According to a fit to the RPA's screening (on r2SCAN's bands), K3AlF6 [Fm-3m] has a range-separation parameter of the model dielectric function of 1.47 Å⁻¹. According to a thermal average over PBEsol's bands (fitted to HSE06's), Cs3ErTe3 [C2/m] has a hole conductivity effective mass (HSE06 bands) of 3.269 mₑ. At the hybrid DFT (HSE06) level, Cs2SiS3 [C2/m] shows a theoretical E_gap of 4.05 eV. According to DFT (r2SCAN), Cu2BeSiS4 [I-42m] (temperature: 600, carriers: electrons, doping: 19) has an AMSET peak σS² along the most favourable axis divided by σS² along the least favourable axis at equal n-type doping and 600 K of 3.1, a peak n-type ZT at 600 K with an assumed lattice thermal conductivity of 0.71, a CBM deformation potential E_def of 1.6 eV, a high-frequency dielectric constant ε∞ used in the AMSET calculation of 6.6, a total (electronic + ionic) dielectric constant passed to AMSET of 8.6 and an effective energy of the polar optical phonons of 61 meV. At the DFT (r2SCAN) level, alpha-B2O3 [P3121] shows an atomic volume of 9.1 Å3/atom. When B2O3 (P3121) is measured, the volume is 9.05 Å³/atom (diffraction). At the HSEsol level, BiScO4 [P2/c] shows a formation energy from the elements of -2.06 eV atom⁻¹. At the DFT (r2SCAN) level, MgNiIr [P4322] shows a resistivity ρ at 300 K of 26.8 micro-ohm cm. According to derived from Eliashberg theory (on r2SCAN's linear response, with PBEsol's spin-orbit correction), Ac2Hg2Sn3 [C2/m] has a defect-free depairing current density jdp of 0.90 MA/cm². According to r2SCAN, from the optical spectrum, MnIr8 [I4/mmm] has an intraband plasma frequency of 5.74 eV. At the DFT (PBEsol) level, GdIn3 [Pm-3m] shows a phonon-limited current spin polarization P, maximized over direction of 0.00 %, an absolute value of the average spin polarisation of the phonon-limited current of 0.00 % and a minimum eigenvalue of the electron-phonon resistivity tensor ρe-ph at 300 K of 13.75 micro-ohm cm. According to r2SCANh, forsterite (Mg2SiO4) [Pnma] has a magnetic moment per atom of 0.00 Bohr magnetons per atom. According to rev-vdW-DF2, ZrHg [P4/mmm] has an atomic volume of 21.0 Å3/atom. In experiments on ZrHg (P4/mmm), the volume is 20.65 Å³/atom (diffraction). According to DFT (r2SCAN), La2Sn2O7 [P-1] has a crystal density of 6.41 g/cc, an E_compound − E_competing phases of 178 meV atom⁻¹ and an energy of cohesion of 5.75 eV atom⁻¹. According to Meep, on r2SCAN, Ag5Au5Zn2 [C2/m] has a wire grid polarizer contrast ratio at 193 nm of 11.7 dB and a TM transmittance of the wire-grid polarizer at 193 nm of 24 %. According to DFT (r2SCAN), AuSi [Cmcm] has an atomic volume of 19.4 Å3/atom. At the PBEsol+DMFT at 600 K with a fixed double counting, paramagnetic, from the conductivity under 0.5 eV level, Fe6Co [R-3m] (double counting: fixed, bands: pbesol, kelvin: 600, wavelength: 5000) shows a DMFT plasma energy from the partial conductivity sum rule with a cutoff of 0.5 eV of 5.32 eV. According to DFT (r2SCAN), Mg2CdO3 [P-3m1] has an atomic volume of 10.5 Å3/atom. According to DFT (r2SCAN), Li2Ni5Si [P4/mmm] has an atomic volume of 11.2 Å3/atom. At the DFT (r2SCAN) level, Y3Pd [Pnma] shows a crystal density of 5.48 g/cc, an E_compound − E_competing phases of -12 meV atom⁻¹, an energy of cohesion of 4.61 eV atom⁻¹ and a density of states at the Fermi level of 0.94 per eV per atom. At the DFT (r2SCAN) level, Ag2MgGeO4 [Pc] (remark: without LO-TO splitting) shows an ω_max(Γ) of 792 cm-1. According to r2SCAN, intrinsic part, bands filled at 300 K, ZrSe5 [Cmcm] has a SHC for spin along the spin-current direction (r2SCAN) of 284 ħ/e S/cm and a spin Hall conductivity (r2SCAN) of 191 ħ/e S/cm. At the DFT (r2SCAN) level, TiV6Mo3 [P21/m] shows a theoretical E_gap of 0.00 eV. According to r2SCAN+rVV10, Sc5GeS5 [C2/m] has an atomic volume of 19.6 Å3/atom. According to isotropic Eliashberg theory in r2SCAN, Sc6BeTe2 [P-62m] has an isotropic Eliashberg Tc (r2SCAN) of 1.6 K.